DFT results

With PBE, we obtain for Cu2HgSiSe4 (I-4) (-1.6% biaxial strain in the (001) plane) an atomic volume of 23 A^3/atom. With r²SCAN, we obtain for YHg (Pm-3m) (-2% biaxial strain in the (001) plane) a wavenumber of the lowest-lying optical phonon at the Brillouin zone centre (negative if imaginary) of 101.5 1/cm. Calculations on monoclinic nickel tungstate (+0.75% strain applied along the [001] axis) with PBEsol (remark: doubtful) yield a harmonic average of the effective mass of holes over crystal directions of 1.641 m₀. With r²SCAN, we obtain for rock-salt BaS (Fm-3m) a melting temperature T$_m$ of 2323 K. As measured, it has a melting point of 2500 K (CRC Handbook value). With PBE, we obtain for Li$_2$LaCd (Fm-3m) an atomic volume of 23 A^3/atom. With PBE, we obtain for SnPtTe$_4$ (P2/m) (+2.4% strain applied along the [010] axis) a near-Fermi-level density of states (DOS, window half-width ≈ 0.2 eV) of 0.369 states/eV per atom, a strain energy of 3.814 meV atom⁻¹ and a uniaxial stress (+ tensile, − compressive) of 1.627 GPa. With PBEsol, we obtain for a freestanding sheet of VSn$_3$S$_8$ (+0.75% equibiaxial in-plane strain) (remark: doubtful: the cells may be in different spin or electronic states, so their differences needn't come from the stated change) a near-Fermi-level density of states (DOS, window half-width ≈ 0.2 eV) of 0.324 states/eV per atom, a spin polarization ratio near the Fermi energy of 92.36 %, a largest on-site spin moment of 0.781 μ_B and a strain energy of -5.074 meV atom⁻¹. With PBE+U, we obtain for K$_2$GdCdSb$_2$ (Pmc2$_1$) a net magnetization of 1.3 μB per atom. Calculations on a sheet of SiP with PBEsol yield a mean nearest-neighbor separation of 2.264 Å, a thickness between the outermost atoms of 4.745 Å, a lattice constant a of 3.500 Å, a unit-cell edge length b of 20.31 Å and an average Si-site bond length (4 nearest neighbors) of 2.288 Å. With PBE, we obtain for Ba$_2$ZrTiO$_6$ (Fm-3m) a mean electronic dielectric constant ε$_∞$ of 5.634, an isotropically averaged refractive index n(λ → ∞) of 2.374 and an optical anisotropy Δn (n$_e$ − n$_o$) of 0.000. Calculations on FeCoB (Ima2) (-0.75% biaxial strain in the (001) plane) with LDA yield a spin polarization ratio near the Fermi energy of -28.42 %, a largest on-site spin moment of 1.708 μ_B, a strain energy of 1.451 meV atom⁻¹ and an average in-plane stress (tensile positive) of -3.672 GPa. With PBEsol, we obtain for RuCo$_2$Cu (Imm2) (-4.5% strain applied along the [010] axis) a near-Fermi-level density of states (DOS, window half-width ≈ 0.2 eV) of 1.270 states/eV per atom, a mean carrier speed at the Fermi energy of 2.131 10⁵ m/s, a spin polarization ratio near the Fermi energy of -2.73 %, a largest on-site spin moment of 1.141 μ_B and a uniaxial stress (+ tensile, − compressive) of -15.54 GPa. Calculations on ZnCd3Te4 (P-43m) (-2.4% uniaxial strain along [110]) with PBE yield a strain energy of 2.486 meV atom⁻¹ and a uniaxial stress (+ tensile, − compressive) of -1.068 GPa. Calculations on tantalum pentoxide (Cmmm) (ε = +2% along [010], all other strain components zero) with PBE yield a strain energy of 6.108 meV atom⁻¹ and a uniaxial stress (+ tensile, − compressive) of 6.764 GPa. With WC, we obtain for In$_2$GaSb$_2$P (Imm2) an atomic volume of 29 A^3/atom. With PBE, we obtain for ScInGaN$_3$ (P3m1) (+2.25% strain applied along the [1-100] axis) (remark: doubtful) a mean electronic dielectric constant ε$_∞$ of 7.647 and an isotropically averaged refractive index n(λ → ∞) of 2.765. With rSCAN, we obtain for CaSO4 (Pmn21) a calculated smallest direct gap of 6.495 eV. Calculations on PtCu (Pm-3m) with r²SCAN yield a near-Fermi-level density of states (DOS, window half-width ≈ 0.2 eV) of 0.963 states/eV per atom and a mean carrier speed at the Fermi energy of 3.285 10⁵ m/s. With PBE+D3(BJ), we obtain for MoVS2Se2 (P3m1) (+1.2% biaxial strain in the (0001) plane) a lattice constant a of 3.252 Å, a c-axis lattice parameter of 12.08 Å, a crystal density of 5.538 g/cm^3, a mean nearest-neighbor separation of 2.423 Å, a shortest Mo–X distance (X in the first shell) of 2.410 Å and a longest Mo bond length in the first coordination shell of 2.532 Å. With SevenNet-l3i5 (machine-learned potential), we obtain for ZrVN2 (P-3m1) an elastic modulus C$_{44}$ of 88.81 GPa, a Voigt-Reuss-Hill Poisson ratio ν$_{VRH}$ of 0.351, a polycrystalline longitudinal elastic wave velocity v$_l$ of 8.190 km/s, a transverse wave speed c$_T$ in a polycrystalline solid of 3.919 km/s and a θ$_D$ from elastic constants of 593.2 K. Calculations on a sheet of ScAsSe2Te with PW91 yield a calculated smallest direct gap of 0.302 eV. Calculations on Al$_6$PAs$_3$Sb$_2$ (P3m1) ((10-10) biaxial strain, ε = -0.8%) with SevenNet-l3i5 (machine-learned potential) yield an atomic volume of 25 A^3/atom. Calculations on wurtzite gallium nitride (P6$_3$mc) with PBE yield a lattice constant a of 3.222 Å, a c-axis lattice parameter of 5.248 Å, a crystal density of 5.895 g/cm^3 and a mean nearest-neighbor separation of 1.969 Å. In experiments on it, a = 3.18, c = 5.16 Å and the density is 6.1 g/cm³ (298 K). Calculations on LaIrSi$_3$ (I4mm) (under biaxial strain of -3% in the (001) plane, other dimensions fixed) with PBEsol (remark: without LO-TO splitting) yield a highest phonon wavenumber at q = 0 (without LO–TO splitting) of 419 1/cm. With PBE, we obtain for HfVO$_4$ (R-3m) a near-Fermi-level density of states (DOS, window half-width ≈ 0.2 eV) of 0.484 states/eV per atom, a spin polarization ratio near the Fermi energy of 100 % and a largest on-site spin moment of 1.079 μ_B. With PBEsol, we obtain for TaNb2CN2 (P-6m2) (+1.5% biaxial strain in the (0001) plane) a near-Fermi-level density of states (DOS, window half-width ≈ 0.2 eV) of 0.416 states/eV per atom, a strain energy of 10.97 meV atom⁻¹ and an average in-plane stress (tensile positive) of 10.80 GPa. Calculations on Ni$_3$HgC (Pm-3m) with PW91 yield a near-Fermi-level density of states (DOS, window half-width ≈ 0.2 eV) of 0.801 states/eV per atom. With r²SCAN, we obtain for Be$_3$HgS$_2$Te$_2$ (R3m) an electron effective mass m* of 0.24 m₀. Calculations on BeNi (Pm-3m) with RPBE yield a near-Fermi-level density of states (DOS, window half-width ≈ 0.2 eV) of 0.504 states/eV per atom and a mean carrier speed at the Fermi energy of 4.409 10⁵ m/s. With PET-OMat-S (machine-learned potential), we obtain for YPd$_4$B (P6/mmm) a VRH shear modulus G of 51.52 GPa, a Young's modulus (Voigt–Reuss–Hill average) of 137.4 GPa, an elastic modulus C$_{11}$ of 214.8 GPa, an elastic modulus C$_{12}$ of 105.3 GPa, an elastic modulus C$_{13}$ of 87.29 GPa and an elastic modulus C$_{33}$ of 247.2 GPa. Calculations on NbVN$_2$ (P3m1) ((0001) biaxial strain, ε = -0.5%) with PBE yield an atomic volume of 10 A^3/atom. With MACE-MPA-0 (machine-learned potential), we obtain for KLiNb$_2$O$_6$ (R3) (remark: without LO-TO splitting) a highest phonon wavenumber at q = 0 (without LO–TO splitting) of 748 1/cm.